First-principles data

We ran DFT (r2SCAN) on the (010) surface of CdZn4S5 in Imm2 and found that its surface energy is 0.5 J/m2.
When the (110) surface plane of tetragonal Pb2HfTiO6 in I4mm is calculated with DFT (r2SCAN), the surface energy is 0.9 J/m2.
When tetragonal AgHg2GaTe4 in I-42m is calculated with HSE06 with spin-orbit coupling, the band gap by HSE06 with spin-orbit coupling is 0.33 eV and the inversion energy by HSE06 (negative if inverted) is 0.33 eV.
When Cu2GeSe2S in Cmc21 is calculated with DFT (r2SCAN), the bulk modulus is 71 GPa.
We ran r2SCAN+rVV10 on rhombohedral BiGeTe3 in R-3 and found that its bulk modulus is 24 GPa.
We ran DFT (r2SCAN) on orthorhombic BaBe2Si2O7 in Pmn21 and found that its density is 4.01 g/cm³, its energy above competing phases is -39 meV/atom and its cohesive energy is 6.40 eV/atom. Experiment gives BaBe2Si2O7 (barylite, Pna21) a density of 4.046 g/cm³.
When Ti3C in Immm is calculated with DFT (r2SCAN), the formation energy is -0.5 eV/atom.
We ran r2SCAN+rVV10 on hawleyite (cadmium(II) sulfide) and found that its volume is 25 Å³/atom. Experiment gives it a volume of 24.81 Å³/atom (diffraction).
We ran r2SCAN+rVV10 on orthorhombic potassium tetraselenotungstate (K2WSe4) in Pnma and found that its formation energy is -0.9 eV/atom.
When monoclinic BiScO4 in P2/c is calculated with DFT (r2SCAN), the formation energy is -2.1 eV/atom.
We ran r2SCAN+rVV10 on rhombohedral Rb3Ag3Sb2 in R-3m and found that its calculated band gap is 1.4 eV.
When orthorhombic W3NiB3 in Cmcm is calculated with DFT (r2SCAN), the shear modulus is 214 GPa and the Young's modulus is 535 GPa.